C13H6O4S5 (Cm): theory against experiment

Volume. Calculations give 12.93 Å³/atom with r²SCAN+rVV10. Experiment gives 13.71 Å³/atom (293 K, diffraction).